Calculated properties

At the MS0 level, BaSrMgMoO6 (space group F-43m) shows a volume of 12.9 Å³/atom. According to TM, orthorhombic Ti₂AgAl₃ (space group No. 65) (-0.75% biaxial strain in the (010) plane) has a calculated band gap of 0.00 eV. At the DSH level, wurtz-stannite Cu₂ZnSiS₄ (at 2.5 GPa) shows a calculated smallest direct gap of 3.366 eV. Experiment gives Cu2ZnSiS4 (wurtz-stannite, Pmn21) at ambient pressure a smallest direct gap of 3.48 eV (single crystal, E parallel to c, extrapolated to 0 K, piezoreflectance). According to r2SCAN+D3(BJ), tetragonal AgBiOSe (space group No. 129) (remark: without LO-TO splitting) has a top optical phonon of 418 cm-1. According to SOGGA, tetragonal SrPd₂P₂ (space group No. 139) has a density of states within about 0.2 eV of the Fermi level of 0.362 states/eV per atom. According to PBEsol, ScZnNiIn (space group F-43m) has an elastic Debye temperature of 317.7 K. According to EAM (force field), cubic Au (space group No. 225) has a volume of 17.0 Å³/atom. As measured, it has a volume of 16.88 Å³/atom (293 K, diffraction). According to LDA, rhombohedral In₂Ga₅P₃As₄ (space group No. 160) has an energy of formation of -0.28 eV/atom. At the r²SCAN level, NiPdAg2O4 (space group P2/m) (-1% biaxial strain in the (001) plane) (remark: doubtful: the gap is so narrow that the bands may be crossed or inverted) shows a calculated band gap of 0.08 eV. According to LDA, orthorhombic TaIrSi₂ (space group No. 26) has a volume of 14.1 Å³/atom. At the HSE06 level, tetragonal Sr₂MnO₄ (space group No. 139) (remark: not the ground state) shows a net moment of 0.43 μB/atom. According to MS2, cubic Rh₇Pt (space group No. 225) has an energy of formation of -0.01 eV/atom.